{"formula": "monoclinic PtLa2Si3", "sg": "C2", "xc": "HSE06 hybrid DFT", "volume [Å³ per atom]": 21.6}
{"formula": "tetragonal Al2Sr", "sg": "I4_1/amd", "xc": "BLYP", "volume [Å³ per atom]": 28.7}
{"formula": "tetragonal ZnCuAgGeS4", "sg": "I-4", "xc": "DFT (PBEsol)", "volume [Å³ per atom]": 19.5}
{"formula": "Fe3Si", "sg": "Fm-3m", "measured": "volume = 11.34 Å³/atom (diffraction)", "xc": "DFT (PBEsol)", "volume [Å³ per atom]": 10.6}
{"formula": "TaNi2Al", "sg": "P4/mmm", "xc": "HSE06 hybrid DFT", "volume [Å³ per atom]": 12.8}
{"formula": "triclinic ordered Ta0.5Nb0.5Mo4", "sg": "P-1", "xc": "DFT (PBEsol)", "volume [Å³ per atom]": 15.7}
{"formula": "hexagonal xenon", "sg": "P6_3/mmc", "case": "at 1.5 GPa", "xc": "HSE06+D3", "volume [Å³ per atom]": 51.5}
{"formula": "K3GeSe3", "sg": "C2/m", "case": "-1.2% biaxial strain in the (010) plane", "xc": "DFT (PBEsol)", "volume [Å³ per atom]": 30.4}
{"formula": "Sn5GeAs6", "sg": "Cm", "xc": "BEEF-vdW", "volume [Å³ per atom]": 29.6}
{"formula": "Sn2PbSi5", "sg": "P-42m", "xc": "DFT (PBEsol)", "volume [Å³ per atom]": 25.5}
{"formula": "orthorhombic AuRb2Cs2I2Br", "sg": "Cmmm", "xc": "r2SCAN meta-GGA", "volume [Å³ per atom]": 50.5}
{"formula": "CaZn2WO6", "sg": "R3", "xc": "r2SCAN+D3(BJ)", "volume [Å³ per atom]": 11.8}